Crystal; Symmetry; System; Theory; Remark; Result; experimental value
rhombohedral ordered Mg₀.₅Hg₀.₅Se; R3m, No. 160; -; vdW-DF-C09; -; volume 27.9 Å³/atom; -
rhombohedral Li₄CoCuIn₂; R3m, No. 160; -; DFT-PBEsol; -; net magnetic moment 0.03 μB/atom; -
monoclinic HfPtS₄; P2/m, No. 10; +3% biaxial strain in the (100) plane, other dimensions held; rVV10; -; "energy relative to the unstrained cell 17.28 meV/atom; mean in-plane stress, positive in tension 4.351 GPa"; -
NbOTe; Cmmm; on the lattice of NbOSe; DFT-PBEsol; -; density of states within about 0.2 eV of the Fermi level 0.504 states/eV per atom; -
RuCo7; P4/mmm; -; SevenNet-l3i5 (machine-learned potential); -; volume 11.2 Å³/atom; -
β-GaS; P63/mmc; -0.75% uniaxial strain along [1-100]; PBE+D3(BJ); -; mean transverse strain 0.162 %; -
hexagonal Ga₂NP; P-6m2, No. 187; on the lattice of Al2NP; DFT (LDA); doubtful; density of states within about 0.2 eV of the Fermi level 0.085 states/eV per atom; -
rhombohedral ordered Mg₀.₅Zn₀.₅O; R3m, No. 160; +1% biaxial strain in the (0001) plane; DFT-PBE; -; "energy relative to the unstrained cell 1.705 meV/atom; mean in-plane stress, positive in tension 2.401 GPa"; -
monoclinic WCrAl₈; C2/m, No. 12; -; PET-OMat-S (machine-learned potential); -; lowest optical phonon at the zone centre (negative if imaginary) 92.14 cm⁻¹; -
hexagonal WOS; P-6m2, No. 187; -; optB88-vdW; -; volume 14.8 Å³/atom; -
TiMoN; P3m1; -; DFT (LDA); -; "density of states within about 0.2 eV of the Fermi level 0.401 states/eV per atom; mean Fermi velocity 4.968 10⁵ m/s"; -
orthorhombic KLaCrO₄; Cmmm, No. 65; no spin; DFT-PBEsol; -; density of states within about 0.4 eV of the Fermi level 0.600 states/eV per atom; -
SnPt₂SSe₅; -; sheet, +0.5% uniaxial strain in its plane, at right angles to a shortest lattice vector; MACE-MPA-0 (machine-learned potential); -; "energy relative to the unstrained cell 0.195 meV/atom; uniaxial stress, positive in tension 0.312 N/m"; -
trigonal Cs₄Au₆S₅; P31m, No. 157; +1% uniaxial strain along [0001]; PET-OMat-S (machine-learned potential); -; volume 36.3 Å³/atom; unstrained Cs4Au6S5 (P31m): volume = 32.04 Å³/atom (diffraction)
hexagonal ScIn₂P₂As; P-6m2, No. 187; -; DFT (r2SCAN); -; density of states within about 0.2 eV of the Fermi level 0.091 states/eV per atom; -
ZnMn2Te4; Fd-3m; -; DFT-PBEsol; -; net magnetic moment 1.12 μB/atom; -